PBE predicts that AsIn6P4Sb [C2, no. 5] has a volume of 28.5 Å³/atom.

In the lab, BN (P63/mmc) shows a volume of 9.04 Å³/atom (diffraction). LDA gives h-BN [P63/mmc] a volume of 8.7 Å³/atom.

PBEsol gives AgF2Li [P63/mmc, no. 194] an energy relative to the Cm structure of -33.93 meV/atom.

Measurements on Tl (P63/mmc) find a volume of 28.04 Å³/atom (5 K, diffraction). LDA predicts that hcp elemental thallium has a volume of 27.9 Å³/atom.

r2SCAN gives BaMgOS [Cmcm, no. 63] an energy of formation of -2.49 eV/atom.

SevenNet-l3i5 (machine-learned potential) predicts that CoNiPt2 [Cm, no. 8] has a volume of 13.4 Å³/atom.

LDA predicts that wurtzite InN [P63mc] has a lowest optical phonon at the zone centre (negative if imaginary) of 78.24 cm⁻¹.

rigid-ion Morse (force field) gives MgCoO2 [P3m1] a volume of 12.0 Å³/atom.

Experimentally, NiAl (Pm-3m) has a C44 of 112.1 GPa (B2) and a Poisson's ratio of 0.313 (polycrystal, 295 K). MS2 gives B2 nickel monoaluminide [Pm-3m, no. 221] an elastic constant C44 of 136.5 GPa, a Poisson's ratio (Hill average) of 0.301, a longitudinal speed of sound in a polycrystal of 6.878 km/s, a transverse speed of sound in a polycrystal of 3.668 km/s and an elastic Debye temperature of 537.5 K.

PET-OMAD-S (machine-learned potential) predicts that Ga2InP3 [Cmc21, no. 36] has a volume of 21.8 Å³/atom.

LDA predicts that ordered Cd0.5Zn0.5F2 [I41/amd, no. 141] (remark: doubtful: it includes the strain energy of another functional's geometry) has an energy of formation of -2.29 eV/atom.

PET-OMAD-S (machine-learned potential) predicts that GaS2SbTe [Imm2, no. 44] (pressurized to 3 GPa) has a volume of 25.9 Å³/atom.

PBEsol gives As3Ga4N [R3m, no. 160] a density of states within about 0.2 eV of the Fermi level of 0.080 states/eV per atom.

GFN1-xTB (tight binding) predicts that ordered Sn0.125Si0.875 [Cm, no. 8] (uniaxial strain ε = +4.5% along [100]) has an energy relative to the unstrained cell of 14.48 meV/atom and a uniaxial stress, positive in tension of 4.501 GPa.

r2SCAN predicts that Ge3Ni2Pd2Si [Pm, no. 6] (ε = +3% along [100], all other strain components zero) has a mean distance to the nearest neighbour of 2.398 Å, a shortest distance from Si to its first shell of neighbours of 2.374 Å and a longest distance from Si to its first shell of neighbours of 2.772 Å.

PBE predicts that wurtzite cadmium monosulfide [P63mc, no. 186] (+1.6% isotropic strain within the (0001) plane) has a strain normal to the (0001) plane of -1.397 %.

r2SCAN predicts that AuCuPdSn [Pmm2, no. 25] (-2.4% isotropic strain within the (100) plane) has a calculated band gap of 0.00 eV.

PET-OMat-S (machine-learned potential) gives Au3PdSn [P3m1, no. 156] a lowest optical phonon at the zone centre (negative if imaginary) of 53.20 cm⁻¹.

PBEsol+D3 gives ordered GaTe0.5Se0.5 [R3m, no. 160] (-2.25% isotropic strain within the (0001) plane) a lowest optical phonon at the zone centre (negative if imaginary) of 49.93 cm⁻¹.

MACE-MPA-0 (machine-learned potential) gives As2N2Nb3Ta [Cm, no. 8] (remark: doubtful: it relaxed to a cell whose proportions differ from the given one's by over 8%) a bulk modulus of 200 GPa.

PBE gives AlN3Sc2 [C2/m, no. 12] (using the Sc2GaN3 cell parameters) a calculated band gap of 0.51 eV.

LDA predicts that CN2Ti3 [P-3m1, no. 164] (+1% isotropic strain within the (11-20) plane) (remark: doubtful: the k-mesh, or the interpolation on it, may be too coarse) has a density of states within about 0.2 eV of the Fermi level of 0.395 states/eV per atom.

Measurements on unstrained HgS (P3221) find a volume of 23.55 Å³/atom (diffraction). LDA predicts that alpha-mercury(II) sulfide (-3% isotropic strain within the (0001) plane) has a volume of 21.1 Å³/atom.

PBE gives ZrSiO4 (zirconium(IV) silicate) [Cmmm, no. 65] (using the ZrTiO4 cell parameters) a calculated smallest direct gap of 1.257 eV.

SevenNet-0 (machine-learned potential) predicts that Ge2In6IrO8 [Fm-3m, no. 225] has an energy of formation of -1.30 eV/atom.

PBE predicts that Li2PbSn [P4/mmm, no. 123] (uniaxial strain ε = -3% along [110]) has a volume of 21.4 Å³/atom.

rev-vdW-DF2 gives MoSeTe [P3m1, no. 156] (under biaxial strain of +1.5% in the (0001) plane, other dimensions fixed) a mean distance to the nearest neighbour of 2.638 Å, a shortest distance from Te to its first shell of neighbours of 2.726 Å and a longest distance from Te to its first shell of neighbours of 2.737 Å.

PBEsol gives B2 PdTi a density of states within about 0.2 eV of the Fermi level of 1.480 states/eV per atom and a mean Fermi velocity of 3.749 10⁵ m/s.

In the lab, CaAl2 (Fd-3m) shows a volume of 21.49 Å³/atom (diffraction). PBE+D4 predicts that C15 CaAl2 [Fd-3m] has a volume of 20.9 Å³/atom.

LDA predicts that CdS2Sn [P4mm, no. 99] (pressurized to 0.5 GPa) has a mean Fermi velocity of 3.937 10⁵ m/s.

MACE-MPA-0 (machine-learned potential) predicts that TaNb5N6 [P-6m2] (+1.2% biaxial strain in the (0001) plane) has an energy relative to the unstrained cell of 5.782 meV/atom and a mean in-plane stress, positive in tension of 7.032 GPa.

RPBE predicts that Si [I4/mmm] (started as I4/mmm) has a density of states within about 0.2 eV of the Fermi level of 0.396 states/eV per atom and a mean Fermi velocity of 17.92 10⁵ m/s.